We ran DFT-PBEsol on Mo6Ta2Ti (No. 162) and found that its average volume per atom is 15.8 Å³/atom.
When ZnAg2SiO4 (No. 7) (-0.5% [001] uniaxial strain) is calculated with hybrid DFT (HSE06), the average volume per atom is 13.2 Å³/atom. As measured, unstrained ZnAg2SiO4 (Pc) has a volume of 12.98 Å³/atom (diffraction).
We ran DFT-PBEsol on ZnBaS2 (No. 166) and found that its average volume per atom is 35.7 Å³/atom.
We ran vdW-DF3-opt1 on AlPtF6 (No. 12) (remark: doubtful: it includes the strain energy of another functional's geometry) and found that its enthalpy of formation is -2.27 eV/atom.
We ran MACE-MPA-0 (machine-learned potential) on Au2In2SnSb (P-4m2) (remark: without LO-TO splitting) and found that its maximum zone-center phonon frequency (no LO-TO splitting) is 126 cm⁻¹.
When Zn6TiO8 (Fm-3m) is calculated with LDA+U, the bulk modulus B0 is 176 GPa.
We ran DFT (r2SCAN) on CdCaO2 (No. 62) and found that its calculated density is 5.613 g/cm^3, its mean NN distance is 2.262 Å, its unit-cell parameter a is 5.833 Å, its lattice constant b is 3.282 Å, its cell parameter along the c axis is 11.40 Å and its mean Ca-site bond distance (CN = 7) is 2.498 Å.
When chalcopyrite CGSe is calculated with PET-OMat-S (machine-learned potential), the average volume per atom is 22.6 Å³/atom. When CuGaSe2 (I-42d) is measured, the volume is 21.76 Å³/atom (293 K, diffraction).